LDA predicts that a (11-20) slab of potassium copper cobalt hydride K2CuCoH6 (P-3m1) (5.6 Å film) has an ionization energy of 3.3 eV.
HSE06 predicts that a neutral In-on-La antisite defect (InLa) (next to 2 In and 10 La) in La7In intermetallic (Fm-3m) (32-atom cell) has a density of states within about 0.4 eV of the Fermi level of 1.152 states/eV per atom.
r²SCAN+rVV10 gives a neutral Cr vacancy (VCr) (site 1 of 3) in chromium hafnium titanium nitride Cr3HfTi2N6 (P3m1) (48-atom cell, from the pure elements) (remark: doubtful: it includes the strain energy of another functional's geometry) a formation energy of 1.3 eV.
TM predicts that the tin germanide SnGe (P63/mmc) has a density of states within about 0.2 eV of the Fermi level of 0.033 states/eV per atom.
r2SCAN gives a (100) slab of rubidium silver bismuth chloride Rb2AgBiCl6 (I4/m) (7.3 Å film) a calculated smallest direct gap of 3.126 eV.
HISS gives the (100) surface of Ti2NbC (C2/m) (9.9 Å film) a calculated band gap of 0.0 eV.
B3LYP predicts that Cd at the Sr position (CdSr) in Ruddlesden-Popper Sr2TiO4 (I4/mmm) (1 in 10) has a calculated widest gap near the Fermi level of 3.864 eV and a calculated gap between filled and empty levels of 3.864 eV. Experimentally, undoped Sr2TiO4 (I4/mmm) has a band gap of 3.25 eV (powder, photoelectrochemical photocurrent spectrum).
LDA predicts that Y2RuFeSi2 (P-4m2) has a density of states within about 0.4 eV of the Fermi level of 0.807 states/eV per atom.
HSE06 predicts that InBi (P4/nmm) has a density of states within about 0.4 eV of the Fermi level of 0.251 states/eV per atom.
HSE06 predicts that a two-dimensional structure of tin platinum selenide SnPt2Se6 has a calculated widest gap near the Fermi level of 2.320 eV and a calculated gap between filled and empty levels of 2.320 eV.
HSEsol predicts that Cs4HF2Br (Pmmm) has a hole mass (harmonic mean over directions) of 1.368 m_e.
HISS predicts that Pt5Ag intermetallic (P4/mmm) has a density of states within about 0.4 eV of the Fermi level of 0.806 states/eV per atom.
OFR2 predicts that the titanium tungsten molybdenum boride Ti3WMo2B4 (Amm2) has a density of states within about 0.4 eV of the Fermi level of 0.367 states/eV per atom.
r2SCAN gives AlB2 (P6/mmm) a lattice constant a of 2.995 Å and a lattice constant c of 3.263 Å. As measured, AlB2 (P6/mmm) has a = 3.01, c = 3.25 Å (C32).
HSE12s predicts that AuPb3 intermetallic (I-42m) has a density of states within about 0.4 eV of the Fermi level of 0.420 states/eV per atom.
HSE06 predicts that a two-dimensional structure of palladium tin telluride Pd5SnTe2 has a density of states within about 0.4 eV of the Fermi level of 0.344 states/eV per atom.
HSE03 predicts that a neutral O interstitial (O_i) in TaSn3SSe7 (Pm) (24-atom cell) has a density of states within about 0.4 eV of the Fermi level of 0.122 states/eV per atom.
SevenNet-0 (machine-learned potential) gives B at the C position (BC) (site 3 of 3) in hafnium niobium carbide Hf4NbC5 (R-3m) (1 in 20) a substitution energy of 0.5 eV.
r²SCAN+D3(BJ) predicts that F at the O position (FO) (6-fold site) in lithium bismuth oxide Li3BiO4 (P2/c) (12.5% F) has a net spin moment of the cell of 0.985 μB and a largest spin moment on one atom of 0.235 μB.
HSE06 gives Na substituting for Zr in BaZrO3 (I4/mcm) (1 in 8) (remark: doubtful: the cell isn't fully relaxed) a calculated widest gap near the Fermi level of 3.613 eV, a calculated gap between filled and empty levels of 0.000 eV, a net spin moment of the cell of 3 μB and a largest spin moment on one atom of 0.455 μB. Experiment gives undoped BaZrO3 (Pm-3m) a band gap of 5.02 eV (powder, diffuse reflectance).
HSE12 predicts that a (100) slab of chromium nitride Cr8N (P42/mnm) (4.1 Å film) has a calculated band gap of 0.0 eV.
PBEsol predicts that the magnesium zinc oxide MgZn7O8 (I-4m2) has a reflectance at 589 nm of 14.46 %, a refractive index at 589 nm of 2.136, an extinction coefficient at 589 nm of 0.391, a refractive index at 193 nm of 2.034 and an extinction coefficient at 193 nm of 0.582.
r²SCAN+SOC gives RhAg8 intermetallic (I4/mmm) a density of states within about 0.2 eV of the Fermi level of 0.368 states/eV per atom.
PBEsol gives Mn3Fe4Co intermetallic (Pmm2) (remark: doubtful) a bulk modulus of 274 GPa.